crystal	space group	system	method	remark	result	experiment
ZnSn2O3	-	2D slab	PBE	-	cell parameter a 3.883 Å; cell parameter along the b axis 11.45 Å; average nearest-neighbor distance 2.105 Å; thickness excluding van der Waals radii 3.020 Å; minimum first-shell distance around Zn 1.959 Å; d_max from Zn to its first coordination shell 2.062 Å	-
Ba3SnTa2O9	P63/mmc	-	PBEsol	-	formation energy -2.79 eV/atom	-
GeSi5	Imm2	+2.4% shear, axes [100] and [001]	PBE	doubtful	conduction-band effective mass 0.28 m_e	-
4H-Ge	-	-1.2% biaxial strain parallel to (0001)	GFN1-xTB (tight binding)	-	softest optical mode frequency at q = 0 (negative if unstable) 40.48 cm-1	-
NiCoGe2	Pmn21	-2% biaxial strain parallel to (001)	LDA	-	electronic density of states near the Fermi level (within about 0.2 eV) 0.376 states/eV per atom; elastic strain energy 9.363 meV atom⁻¹; mean in-plane normal stress in the tension-positive convention -6.030 GPa	-
SnSi3O8	C2	at 9 GPa	GLLB-SC	-	calculated E_gap 6.07 eV	-
AlCu2Ru	Fm-3m	keeping the ZrCu2Al lattice	PBE	-	electronic density of states near the Fermi level (within about 0.2 eV) 0.748 states/eV per atom; average vF 3.198 10⁵ m/s	-
GaAlO3	R3c	+2% biaxial strain parallel to (11-20)	HSE06@PBE	-	calculated minimum direct energy gap 5.399 eV	GaAlO3 (alloy, R-3c): band gap = 6.45 eV (film, XPS energy-loss onset)
YF3	Pm-3m	-	AM05	-	calculated minimum direct energy gap 8.124 eV	-
rhombohedral perovskite AlBiO3	-	pressurized to 2.5 GPa	PBEsol	doubtful	unit-cell parameter c 13.15 Å	AlBiO3 (R3c) at ambient pressure: a = 5.375, c = 13.391 Å (powder)
CdGe2I6	P-3m1	-	rVV10	-	calculated E_gap 1.77 eV	-
B2 AlFe	-	+2% biaxial strain parallel to (001)	PBE	-	total magnetic moment per atom 0.38 μ_B/atom	-
Cd2AgCCl	P4/mmm	+2.25% shear, axes [100] and [001]	MACE-MPA-0 (machine-learned potential)	-	elastic strain energy 0.432 meV atom⁻¹; σ_shear 0.316 GPa	-
TlAlSb2	P-4m2	-	LDA	-	volume per atom 32.2 Å³/atom	-
GeS	-	2D slab, biaxial in-plane strain ε = -1%	PBE	without LO-TO splitting	highest Γ-point phonon frequency 332 cm-1	-
Ga8P5As3	Pm	-	LDA	-	volume per atom 20.6 Å³/atom	-
GaScO3	Cm	-	r²SCAN+D3(BJ)	-	conduction-band effective mass 0.48 m_e	-
BaCuSeF	P4/nmm	-	LDA	-	cell parameter a 4.120 Å; unit-cell parameter c 8.930 Å; mass density 6.549 g/cm³; average nearest-neighbor distance 2.522 Å	a = 4.239, c = 9.122 Å
SiC	R-3m	-	PBEsol	-	second-order elastic constant C33 500.7 GPa; second-order elastic constant C44 115.5 GPa	-
MnKH3	Pm-3m	ferromagnetic	r2SCAN	-	maximum spin magnetic moment on a single atom 4.206 μB	-
antifluorite Rb2S	Fm-3m	-2% biaxial strain parallel to (001)	r2SCAN	-	volume per atom 38.2 Å³/atom	unstrained Rb2S (Fm-3m): volume = 37.31 Å³/atom (diffraction)
Tl2SbBi	P4/mmm	-2% uniaxial deformation along [001]	PBEsol	-	volume per atom 28.8 Å³/atom	-
ZrSSe	-	2D slab	LDA	doubtful	electron affinity 5.37 eV	-
rutile TiO2	P42/mnm	-	HSEsol	-	calculated minimum direct energy gap 3.279 eV	smallest direct gap = 3.2 eV (rutile)
trigonal Te	P3121	-	LDA	-	volume per atom 31.8 Å³/atom	volume = 33.94 Å³/atom (diffraction)
Cu4YLi	F-43m	-	PBE	-	formation energy -0.20 eV/atom	-
HgPbTe2	R3m	+3.6% biaxial strain parallel to (0001)	r²SCAN+D3(BJ)	-	volume per atom 39.6 Å³/atom	-
FeAsS	P21/c	+2% biaxial strain parallel to (100)	LDA	-	calculated minimum direct energy gap 0.837 eV	unstrained FeAsS (P21/c): band gap = 0.78 eV
Ba2SnPbO6	Fm-3m	-2% biaxial strain in the (001) plane	PET-MAD-S 1.6+D3(BJ) (machine-learned potential)	-	volume per atom 14.4 Å³/atom	-
beta-Mg2P2O7	C2/m	+1.6% biaxial strain in the (001) plane, other dimensions held	PBE+D3(BJ)	-	mh* (harmonic average over directions) 2.233 m_e	-
CrMoSr2O6	P4/mmm	-	PBEsol+U	not the ground state	electronic density of states near the Fermi level (within about 0.2 eV) 0.211 states/eV per atom; spin polarization ratio near the Fermi energy 78.62 %; maximum spin magnetic moment on a single atom 2.775 μB	-
rocksalt LuS	Fm-3m	-	PBE+D3	-	electronic density of states near the Fermi level (within about 0.2 eV) 0.413 states/eV per atom; average vF 9.492 10⁵ m/s	-